With DFT-r2SCAN, we obtain for B substituting for C (site 3 of 6) in NbSi5C6 in P3m1 (16.7% B) a lattice parameter a of 3.122 angstrom, a unit-cell parameter c of 15.92 angstrom, an average bond length at the dopant site (4 nearest neighbors) of 2.079 angstrom and a ΔV/V (per-atom volumes) of 1.945 %. Calculations on B replacing Si (next to 4 Si) in ordered Si0.5Sn0.5 in I-4m2 (16.7% B) with DFT-r2SCAN yield a lattice parameter a of 4.045 angstrom, a unit-cell parameter c of 18.41 angstrom, an average bond length at the dopant site (4 nearest neighbors) of 2.136 angstrom and a ΔV/V (per-atom volumes) of -6.780 %. With rev-vdW-DF2, we obtain for CoNiAsI in P3m1 a lattice parameter a of 3.789 angstrom, a unit-cell parameter c of 6.547 angstrom, a ρ of 6.517 g/cm3, an average nearest-neighbor distance of 2.333 angstrom and an average layer-to-layer distance of 6.547 angstrom. Calculations on Ni replacing Cu in copper silver sulfide in Cmcm (1 in 8) with DFT-PBE yield a lattice parameter a of 3.877 angstrom, a cell length b of 6.866 angstrom, a unit-cell parameter c of 8.586 angstrom, an average bond length at the dopant site (3 nearest neighbors) of 2.215 angstrom and a ΔV/V (per-atom volumes) of -0.667 %. Calculations on NbTaNaKO6 in F-43m with DFT-PBEsol yield a lattice parameter a of 7.935 angstrom. With DFT-PBE, we obtain for Zn substituting for Al (site 4 of 5) in WMoAl10 in P312 (1 in 30) a lattice parameter a of 4.914 angstrom, a unit-cell parameter c of 8.874 angstrom, an average bond length at the dopant site (12 nearest neighbors) of 2.796 angstrom and a ΔV/V (per-atom volumes) of -0.029 %. Calculations on Zn2Hg2CdTe5 in Cm with DFT (LDA) yield a lattice parameter a of 14.61 angstrom, a cell length b of 4.414 angstrom, a unit-cell parameter c of 10.84 angstrom, a ρ of 6.981 g/cm3, an average nearest-neighbor distance of 2.670 angstrom and an angle between the a and c axes of the conventional cell of 119.2 degrees. Calculations on Ga replacing Sn (site 2 of 2) in ordered Sn0.75Ge0.25O2 in Immm (1 in 6) with DFT-PBE yield a lattice parameter a of 6.287 angstrom, a cell length b of 6.665 angstrom, a unit-cell parameter c of 6.697 angstrom, an average bond length at the dopant site (6 nearest neighbors) of 2.028 angstrom and a ΔV/V (per-atom volumes) of -1.751 %. With DFT-PBEsol, we obtain for Al replacing Sn (site 6 of 7) in Sn7Si5 in P3m1 (4.76% Al) a lattice parameter a of 4.218 angstrom, a unit-cell parameter c of 21.52 angstrom, an average bond length at the dopant site (4 nearest neighbors) of 2.603 angstrom and a ΔV/V (per-atom volumes) of -1.161 %. With DFT-PBE, we obtain for GaIn5As6 in Cm a lattice parameter a of 7.489 angstrom, a cell length b of 12.97 angstrom, a unit-cell parameter c of 7.488 angstrom, a ρ of 5.292 g/cm3, an average nearest-neighbor distance of 2.600 angstrom and an angle between the a and c axes of the conventional cell of 109.5 degrees. With DFT-PBEsol, we obtain for Zn replacing Mg in AgMg in R-3m (25% Zn) a lattice parameter a of 2.961 angstrom, a unit-cell parameter c of 13.64 angstrom, an average bond length at the dopant site (12 nearest neighbors) of 2.903 angstrom and a ΔV/V (per-atom volumes) of -4.570 %. Calculations on TaMoC2 in P-6m2 with DFT-r2SCAN yield a lattice parameter a of 2.976 angstrom and a unit-cell parameter c of 5.700 angstrom. Calculations on monoclinic HfO2 in P21/c with DFT-PBE yield a lattice parameter a of 5.164 angstrom, a cell length b of 5.208 angstrom, a unit-cell parameter c of 5.346 angstrom, a ρ of 9.863 g/cm3, an average nearest-neighbor distance of 2.089 angstrom and an angle between the a and c axes of the conventional cell of 99.65 degrees. In the lab, it shows a = 5.116, b = 5.172, c = 5.295 Å (on the paper's own axes) and a density of 10.108 g/cm³ (monoclinic, baddeleyite type, 298 K, X-ray density). Calculations on Zn3V in Pm-3m with DFT-r2SCAN yield a lattice parameter a of 3.781 angstrom. In the lab, it shows a = 3.848 Å (diffraction). Calculations on calcium magnesium silicide in Pnma with DFT-PBEsol yield a lattice parameter a of 7.391 angstrom, a cell length b of 4.406 angstrom and a unit-cell parameter c of 8.226 angstrom. In experiments on CaMgSi (Pnma), a = 7.482, b = 4.432, c = 8.313 Å (on the paper's own axes). With DFT-PBEsol, we obtain for La replacing Sr in Ir2Sr in I41/amd (under -1% of biaxial strain in the (001) plane, 25% La) a lattice parameter a of 5.354 angstrom, a unit-cell parameter c of 7.743 angstrom, an average bond length at the dopant site (16 nearest neighbors) of 3.190 angstrom and a ΔV/V (per-atom volumes) of 0.043 %.